Formula; Symmetry; Functional; Atomic volume [Å^3/atom]; expt.
Li3AgGa2Al3; P-62m, No. 189; r²SCAN; 16.0; -
SrNb2O6; Pbam; SevenNet-0 (machine-learned potential); 14.0; SrNb2O6 (P21/c): volume 13.18 Å³/atom (diffraction)
ordered W0.5Mo0.5; Fd-3m, No. 227; PBEsol; 15.5; -
CaMgLa4Se3S3; P2/m, No. 10; MS-PBEl; 25.7; -